Computed values

When substitutional B on the Cu site in tetragonal Cu2 O2 Sr1 (No. 141) (x_B = 5%) is calculated with r2SCAN+rVV10, the computed largest eigenvalue gap in the neighborhood of the Fermi level is 1.589 eV and the computed energy of the lowest unoccupied state relative to the highest occupied state is 1.589 eV. Experimentally, undoped Cu2 O2 Sr1 (I41/amd) has a band gap of 3.3 eV.

When a nanosheet of monoclinic H1 I1 O1 Pb1 (No. 12) (2-layer-thick film) is calculated with rVV10, the EA is 3.8 eV.

When orthorhombic Ge1 O1 Zr3 (110) (No. 63) (10.1 Å thick film) is calculated with r2SCAN+D3(BJ), the work function is 3.6 eV.

When substitutional Cd on the Pb site in trigonal Ba3 O9 Pb2 Sc1 (No. 164) (1/4 substitution) is calculated with r²SCAN, the D(E) averaged from about 0.4 eV below to about 0.4 eV above E_F is 0.708 states/eV per atom.

When the (110) surface of Hf3Fe2In (P4/mmm) (12.9 Å film) is calculated with GGA-PBEsol, the work function is 4.3 eV.

When trigonal Al1 Mn2 O6 (101̄0) (No. 162) (8.1 Å thick film) is calculated with MACE-MPA-0 (machine-learned potential), the surface energy σ is 1.8 J/m².

When Sn substituting for Nb in C15 NbCr2 (Fd-3m) (1 in 8) is calculated with GGA-PBEsol, the substitutional energy is 0.0 eV.

We ran optB88-vdW on a neutral Nb-on-W antisite in trigonal C6 Nb2 Si3 W1 (No. 156) (relative to the pure elements, supercell of 48 atoms) (remark: doubtful: it includes the strain energy of another functional's geometry) and found that its defect formation enthalpy ΔH_f is -0.9 eV.

We ran r2SCAN+rVV10 on TiSn2PtSe8 (P1) and found that its D(E) averaged from about 0.4 eV below to about 0.4 eV above E_F is 0.233 states/eV per atom.

When monoclinic Al1 Co2 Cu1 Pt4 (010) (No. 8) (4.1 Å thick film) is calculated with r²SCAN, the D(E) averaged from about 0.2 eV below to about 0.2 eV above E_F is 0.551 states/eV per atom, the spin polarisation near the Fermi level is -34.30 % and the largest single-site spin moment (m_max) is 2.232 μ_B.

We ran r²SCAN on tetragonal Al1 Cu3 Y2 Zn4 (No. 115) and found that its length of lattice vector a is 4.006 angstrom and its c-axis lattice parameter is 10.59 angstrom.

When a nanosheet of monoclinic Cl2 Mn1 O2 Sn2 (No. 12) (layer number N = 1) is calculated with r²SCAN (remark: not the ground state; doubtful: it includes the strain energy of another functional's geometry), the enthalpy of formation is -1.5 eV per atom.

When substitutional Ga on the In site (site 5 of 6) in triclinic As2 In6 P1 Sb3 (No. 1) (1/12 substitution) is calculated with r²SCAN, the computed energy of the lowest unoccupied state relative to the highest occupied state is 0.000 eV.

We ran SCAN+rVV10 on the (001) surface of Ta (Im-3m) (4.9 Å film) and found that its D(E) averaged from about 0.2 eV below to about 0.2 eV above E_F is 0.758 states/eV per atom.

We ran DD-r2SCANH on substitutional Bi on the Zr site in cubic zirconium pyrovanadate (No. 205) (1/4 substitution) and found that its computed largest eigenvalue gap in the neighborhood of the Fermi level is 1.896 eV, its computed energy of the lowest unoccupied state relative to the highest occupied state is 1.795 eV, its net magnetic moment of the simulation cell (spin only) is 1 μ_B and its largest single-site spin moment (m_max) is 0.236 μ_B. Experimentally, undoped ZrV2O7 (Pa-3) has an optical gap of 2.05 eV (ceramic, 298 K, UV-vis absorption).

We ran r²SCAN on monoclinic Rh1 Ta1 (No. 10) and found that its average volume per atom is 16 A^3/atom.

We ran BEEF-vdW on a neutral H vacancy (12-fold site) in tetragonal H4 Pt1 Sr2 (No. 139) (relative to the pure elements, supercell of 35 atoms) (remark: doubtful: it includes the strain energy of another functional's geometry) and found that its defect formation enthalpy ΔH_f is 0.5 eV.

When a neutral Ba vacancy in Ba2V5O9 (P4/mmm) (32-atom cell, from the pure elements) is calculated with GGA-PBEsol, the defect formation enthalpy ΔH_f is 5.2 eV.

When substitutional Cu on the Pd site in orthorhombic palladium monosilicide (1/16 substitution) is calculated with GGA-PBEsol, the substitutional energy is 1.4 eV.

We ran GGA-PBEsol on rhombohedral Ba1 Bi1 Br1 Ca1 (No. 166) and found that its hole effective mass m_h* harmonically averaged over directions is 1.991 m0, its G_Hill is 12.83 GPa, its Young's modulus E in the Hill approximation is 33.53 GPa, its elastic tensor component C11 is 45.23 GPa and its elastic tensor component C12 is 24.87 GPa.

When substitutional F on the S site (site 4 of 4) in 6R-tantalum(IV) sulfide (1/16 substitution) is calculated with r2SCAN+D3(BJ)+SOC, the D(E) averaged from about 0.4 eV below to about 0.4 eV above E_F is 0.501 states/eV per atom.

We ran optB88-vdW on a neutral Se-on-S antisite (next to 2 Hf and 1 Ti) in monoclinic ordered Hf₀.₅Ti₀.₅SSe (No. 6) (relative to the pure elements, supercell of 24 atoms) (remark: doubtful: it includes the strain energy of another functional's geometry) and found that its defect formation enthalpy ΔH_f is 0.7 eV.

When Ca4Cd3HgGe4 (I-42m) is calculated with PET-OMat-S (machine-learned potential), the K_0 is 46 GPa.

When tetragonal Al2 Mg1 Zn2 (100) (No. 139) (9.7 Å thick film) is calculated with r²SCAN, the work function is 4.3 eV.

When monoclinic C1 Hf3 N4 Zr2 (No. 12) is calculated with SCAN+rVV10, the D(E) averaged from about 0.4 eV below to about 0.4 eV above E_F is 0.275 states/eV per atom.

When hexagonal ordered Sn₀.₅Ge₀.₅ (No. 186) is calculated with MACE-MPA-0 (machine-learned potential), the enthalpy of formation is 0.0 eV per atom.

When monoclinic Cu1 S3 Sc5 Se5 (No. 8) is calculated with DFT-LDA (remark: doubtful: it includes the strain energy of another functional's geometry), the formation energy referenced to the F4̄3m phases of Sc₅CuS₈ and Sc₅CuSe₈ is 0.040 meV/atom.

When tetragonal Bi1 In1 Mg1 Sn1 (No. 99) is calculated with GGA-PBEsol, the D(E) averaged from about 0.2 eV below to about 0.2 eV above E_F is 0.470 states/eV per atom.

When rhombohedral Al1 Ga1 La1 Pd1 (112̄0) (No. 160) (6.4 Å thick film) is calculated with HSE (remark: doubtful: it includes the strain energy of another functional's geometry), the surface energy σ is 1.3 J/m².

When tetragonal Ag1 Au1 Hf1 (No. 129) is calculated with GGA-PBEsol, the D(E) averaged from about 0.4 eV below to about 0.4 eV above E_F is 0.400 states/eV per atom.

We ran HSE on a neutral Ag self-interstitial in monoclinic Ag1 Cl6 In1 Rb1 (No. 5) (relative to the pure elements, supercell of 27 atoms) (remark: doubtful: it includes the strain energy of another functional's geometry) and found that its defect formation enthalpy ΔH_f is -1.4 eV.

When tetragonal Ge1 Pt2 Sr1 Zn1 (100) (No. 119) (4.3 Å thick film) is calculated with HISS (remark: doubtful: it includes the strain energy of another functional's geometry), the surface energy σ is 1.0 J/m².